GGA-PBEsol run on ZnAl2SnSb4 in No. 121 finished: mean atomic volume = 30.1 Å³ per atom
GGA-PBEsol run on Ta2W3Mn in No. 166 finished: mean atomic volume = 16.0 Å³ per atom
GGA-PBEsol run on La3P2 in No. 12 finished: N(E) within ~0.4 eV of E_F = 0.843 states/eV per atom
PET-OMAD-S (machine-learned potential) run on CuPSe in No. 62 finished: mean atomic volume = 18.9 Å³ per atom
PBEsol+DMFT run on γ-TiAl in No. 123, [001] axis strained uniaxially by -3% finished: largest local d moment surviving at long times in the paramagnet = 0.280 Bohr magnetons, max. d-shell μ_inst = 1.660 Bohr magnetons, effective mass enhancement = 1.280
r²SCAN run on AuCuInGaTe2Se2 in No. 1 (remark: doubtful: this method may have relaxed the cell to another structure than the given one) finished: calculated energy gap = 0.26 eV
r²SCAN run on La4Ti3O12 in No. 148, biaxially strained by +1.5% in the (0001) plane finished: mean atomic volume = 12.6 Å³ per atom; vs measured: unstrained La4Ti3O12 (R-3): volume = 12.33 Å³/atom (diffraction)
r²SCAN run on IrN2 in P21/c, +1.2% biaxial strain in the (010) plane finished: softest optical mode frequency at q = 0 (negative if unstable) = 171.5 1/cm
DFT-LDA run on Sc3InB4 in No. 47 finished: formation energy per atom = -0.77 eV/atom
r²SCAN run on Be2CuInS4 in No. 121 finished: softest optical mode frequency at q = 0 (negative if unstable) = 109.6 1/cm, ε_∞ (isotropic average) = 6.115, n_avg (long-wavelength limit, mean over directions) = 2.473, birefringence Δn (n_e − n_o) = 0.059
r2SCAN+D3(BJ) run on ordered Sc1.5Ga0.5YN3 in No. 156 finished: mean atomic volume = 14.3 Å³ per atom
r²SCAN run on Ni4CuAgAl6 in No. 12 (remark: without LO-TO splitting) finished: maximum zone-center phonon frequency (no LO-TO splitting) = 381 1/cm
TASK run on ZrOSe in No. 129 finished: calculated energy gap = 1.38 eV
r²SCAN run on EuAg3Ga in No. 107 (remark: without LO-TO splitting) finished: maximum zone-center phonon frequency (no LO-TO splitting) = 191 1/cm
N12 run on KNa4CuO2Se in No. 123, [001] axis strained uniaxially by +1.5% finished: softest optical mode frequency at q = 0 (negative if unstable) = -134.5 1/cm, ε_∞ (isotropic average) = 3.499, n_avg (long-wavelength limit, mean over directions) = 1.871
HSE run on BaPt2Zn4 in I4/mmm finished: formation energy per atom = -0.43 eV/atom
HSE run on bcc Mo, [110] axis strained uniaxially by +0.5% finished: N(E) within ~0.2 eV of E_F = 0.443 states/eV per atom, average band velocity magnitude at E_F = 9.687 10⁵ m/s
DFT-LDA run on InGa2BP4 in No. 160 (remark: doubtful: the gap is so narrow that the bands may be crossed or inverted) finished: calculated energy gap = 0.10 eV
HSE03 run on Zr2CS MAX phase, biaxially strained by -1.5% in the (10-10) plane finished: calculated energy gap = 0.00 eV; vs measured: unstrained Zr2CS (211 MAX phase, hexagonal, P63/mmc): band gap = 0 eV (metallic, no gap)
r²SCAN run on Co6Zn3Si2Ge in Cmmm, -2% biaxial strain in the (001) plane (remark: without LO-TO splitting) finished: maximum zone-center phonon frequency (no LO-TO splitting) = 393 1/cm
r²SCAN run on SrPbHf2O6 in Imm2 finished: calculated energy gap = 3.99 eV
HSE run on NaAgCaSnS4 in No. 82 finished: calculated energy gap = 2.70 eV
rVV10 run on ordered Hf0.2Zr0.8Se2 in No. 164, [11-20] axis strained by +3%, remaining dimensions unchanged finished: calculated energy gap = 0.30 eV
HSE run on YZrInGa in No. 216 finished: calculated energy gap = 0.00 eV